[PET-OMat-S (machine-learned potential)] Co₂NiIn₂ (R3m, no. 160): volume per atom = 14.9 Å3/atom
[LDA] ordered Mg₀.₅Zn₀.₅Se₀.₈₇₅Te₀.₁₂₅ (P3m1, no. 156): calculated smallest valence-to-conduction band gap at the same k-point = 0.421 eV
[r²SCAN] Cs2Te3 (Cmc21), -1% uniaxial strain along [100]: volume per atom = 46.9 Å3/atom
[PET-OMat-S (machine-learned potential)] NbRu₂Al (P4/mmm, no. 123), P4/mmm order with 67% unlike pairs: volume per atom = 14.9 Å3/atom [observed: NbRu2Al (Fm-3m): volume = 14.43 Å³/atom (diffraction)]
[r²SCAN] CsLiCdSe₂ (P2/m, no. 10): energy relative to the ordered I4̄m2 structure = 10.72 meV/atom
[PBEsol] CuAu-ordered CuInS₂ (P4̄m2, no. 115): volume per atom = 20.8 Å3/atom [observed: CuInS2 (I-42d): volume = 21.04 Å³/atom (diffraction)]
[LDA] YNi₄B (P6/mmm, no. 191), -0.5% biaxial strain in the (0001) plane: D(E) averaged from about 0.4 eV below to about 0.4 eV above EF = 0.584 states/eV per atom
[r²SCAN] Mg4Co2NiZn (R-3m): enthalpy of formation = 0.08 eV/atom
[r²SCAN+rVV10] CdSn3O4 (P4mm): volume per atom = 16.8 Å3/atom
[r²SCAN] MnCo₇ (Fm3̄m, no. 225): magnetization M = 1.99 Bohr magnetons per atom
[AM05] β-BaHfP₂O₈ (remark: doubtful: it includes the strain energy of another functional's geometry): enthalpy of formation = -2.91 eV/atom
[r²SCAN+SOC] AuCu₂GaTe₄ (Fmm2, no. 42): D(E) averaged from about 0.4 eV below to about 0.4 eV above EF = 0.511 states/eV per atom